Simulation summary

When AlAuSe2 [R-3m] is calculated with AM05, the formation energy per atom is -0.4 eV atom⁻¹.

We ran r2SCAN on ZnCuHf4 [P4/mmm] and found that its volume is 19 Å³ per atom.

When AlB3P4 [Cm] (-0.8% (010) biaxial strain) is calculated with r2SCAN, the unit cell dimension a is 11.13 Å, the b-axis lattice constant is 3.356 Å, the length of lattice vector c is 5.873 Å, the density ρ is 2.813 g/cm^3, the nearest-neighbor distance averaged over all atoms is 2.002 Å and the shortest P–neighbor distance in the first coordination shell is 1.929 Å.

We ran PBEsol on ZrSr6O8 [Fm-3m] (pressurized to 6 GPa) and found that its computed electronic band gap is 3.8 eV.

Measurements on unstrained SnO2 (P42/mnm) find a band gap of 3.6 eV (bulk). When tetragonal rutile SnO2 ([100]–[001] shear strain: +1.5%) is calculated with PBEsol, the computed electronic band gap is 0.8 eV.

When Zn4BeS4Te [R3m] is calculated with HSE06, the computed electronic band gap is 1.2 eV.

When GaAlB2As4 [Amm2] is calculated with PBEsol (remark: doubtful), the CBM effective mass is 0.27 m_0.

In experiments on SnZn2O4 (Fd-3m), the highest zone-centre phonon is 667 cm⁻¹ (inverse spinel, ceramic, 300 K, Raman spectroscopy). When normal spinel SnZn2O4 is calculated with MACE-MPA-0 (machine-learned potential) (remark: without LO-TO splitting), the highest Γ-point phonon frequency is 625 1/cm.

We ran HISS+SOC on rock-salt SnTe [Fm-3m] (+3% uniaxial deformation along [110], cell otherwise fixed) and found that its energy difference ΔE with respect to the unstrained lattice is 3.237 meV per atom and its uniaxial stress (+ tensile, − compressive) is 1.944 GPa.

When TlKTe2 [I4/mcm] is calculated with HISS, the volume is 35 Å³ per atom.

We ran r2SCAN on AlHf2O [P63/mmc] (lattice parameters set to Ti2AlO values) and found that its nearest-neighbor distance averaged over all atoms is 2.318 Å and its average of the 3 shortest interatomic distances from the Hf site is 2.194 Å.

We ran HSE06 on Pt9Ni2Mn [P-3m1] and found that its computed electronic band gap is 0.0 eV.

When Pd2TiTa [P4mm] is calculated with r2SCAN (remark: without LO-TO splitting), the highest Γ-point phonon frequency is 268 1/cm.

We ran r2SCAN on TaTi2C2 [C2/c] and found that its D(E) averaged from about 0.2 eV below to about 0.2 eV above EF is 0.428 states/eV per atom.

We ran PBEsol on Nb3W5 [C2] and found that its K0 is 268 GPa.

When NbTaTi2C4 [Pmm2] is calculated with MACE-MPA-0 (machine-learned potential), the arithmetic mean of the Voigt and Reuss shear moduli is 206.6 GPa, the Hill-averaged Young's modulus is 506.2 GPa, the Poisson's ratio from the Hill-averaged bulk and shear moduli is 0.225, the polycrystalline longitudinal sound velocity is 8.486 km s⁻¹, the polycrystalline shear wave velocity is 5.054 km s⁻¹ and the θD from elastic constants is 755.5 K.